Calculated properties

Calculations on rhombohedral BaTiO3 (-1.2% biaxial strain in the (0001) plane) with r2SCANh yield a calculated band gap of 3.7 eV. In experiments on unstrained BaTiO3 (perovskite, P4mm), the band gap is 3.3 eV (approximate).
Calculations on tetragonal Ge4S2SeTe (I-4m2, No. 119) (at 2 GPa) with DFT (PBE) yield a calculated band gap of 0.0 eV.
Calculations on a two-dimensional crystal of GaSe (+1.5% uniaxial strain along a shortest lattice vector) with DFT (PBEsol) yield a calculated band gap of 2.0 eV.
With HSE06@PBE, we obtain for hexagonal ordered MoS0.5Se1.5 (P-6m2, No. 187) (-0.75% biaxial strain in the (0001) plane) a calculated band gap of 0.9 eV.
With HSE06@PBE, we obtain for rhombohedral Li2NbBiO6 (R3, No. 146) a calculated band gap of 3.0 eV.
Calculations on hexagonal InTe (P63/mmc, No. 194) with HSE06@PBE yield a calculated band gap of 0.7 eV. Experimentally, InTe (P63/mmc) has a band gap of 1.8 eV (film, 2 layers, scanning tunnelling spectroscopy).
With DFT (r2SCAN), we obtain for tetragonal CoF2 (P42/mnm, No. 136) (remark: not the ground state) a calculated band gap of 1.7 eV.
With GW (G0W0@PBE), we obtain for rock-salt KCl a calculated band gap of 8.1 eV. As measured, KCl (Fm-3m) has a band gap of 8.5 eV (rock-salt, approximate).
Calculations on rhombohedral LiPtF6 (R-3, No. 148) (+0.75% biaxial strain in the (0001) plane) with DFT (PBE) yield a calculated band gap of 0.0 eV.
With DFT-LDA, we obtain for monoclinic ordered Mg0.5Zn0.5Cl2 (C2/m, No. 12) (+0.8% biaxial strain in the (100) plane) a calculated band gap of 4.1 eV.
Calculations on a two-dimensional crystal of VS2 (on the lattice of VSe2) with DFT (r2SCAN) (remark: doubtful: so small a gap may close between the k-points) yield a calculated band gap of 0.1 eV.
With HSE06@PBE, we obtain for tetragonal NaBiO2 (P4mm, No. 99) (at 2.5 GPa) (remark: doubtful: the k-points may have missed a band edge, or a crossing of bands) a calculated band gap of 2.1 eV.
Calculations on monoclinic ordered Ge0.1875Si0.8125 (Cm, No. 8) (-1.6% biaxial strain in the (001) plane) with GLLB-SC yield a calculated band gap of 0.8 eV.
With GW (G0W0@PBE), we obtain for cubic SrF2 (+2.4% biaxial strain in the (110) plane) a calculated band gap of 10.0 eV.
With DFT (r2SCAN), we obtain for rhombohedral Li2TaAsO6 (R-3, No. 148) a calculated band gap of 3.1 eV.
Calculations on monoclinic NbMo3S8 (Pm, No. 6) with PBE+D3(BJ) yield a calculated band gap of 0.0 eV.